At the r²SCAN+D4 level, Cd4S3Se [Pmmm] shows a V/N of 21 Å^3/atom.
According to r²SCAN+D3(BJ), rhombohedral YRh₂PdGa₄ [R-3m] has a density of electronic states g(E) within roughly 0.4 eV on either side of the Fermi level of 0.395 states/eV per atom.
Measurements on undoped AlH3 (R-3c) find an optical gap of 3.72 eV (powder, UV-vis diffuse reflectance absorption edge). According to HSE06, a neutral vacancy on the H sublattice (VH) (site 4 of 4) in orthorhombic AlH₃ (aluminium hydride) [Cmcm] (supercell of 72 atoms) has a computed largest energy gap near the Fermi level of 1.774 eV, a computed gap between the highest occupied and lowest unoccupied levels of 1.601 eV, a net spin magnetic moment per cell of 1 μ_B and a maximum local spin moment of 0.035 μ_B.
At the HISS+SOC level, the (110) surface of ScHfRuCo [F-43m] (6.7 Å film) shows a computed VBM–CBM gap of 0.0 eV.
At the PBEsol level, a Cd substitutional on Si (CdSi) in hexagonal Ti₅Si₃ (pentatitanium trisilicide) [P6₃/mcm] (1 out of 12) shows an energy of substitution of 3.0 eV.
At the PBEsol level, a Mn substitutional on Ge (MnGe) in beta-molybdenum digermanide [I4/mmm] (1 out of 18) shows a density of electronic states g(E) within roughly 0.4 eV on either side of the Fermi level of 0.324 states/eV per atom, a spin polarisation of the electronic states near the Fermi level of 20.42 %, a net spin magnetic moment per cell of 3.615 μ_B and a maximum local spin moment of 3.386 μ_B.
According to mBEEF, hexagonal MgGa₂ (0001) [P6₃/mmc] (6.8 Å thick layer) (remark: doubtful: the cells may differ in a second way, such as a distortion that only some of them made, so their differences needn't come from the stated change) has a work function φ of 3.9 eV.
At the HSE06+D3(BJ) level, a neutral Ga vacancy (next to 1 In and 3 Se) in InGaSeTe [R3m] (32-atom cell) (remark: doubtful) shows a net spin magnetic moment per cell of 1 μ_B and a maximum local spin moment of 0.088 μ_B.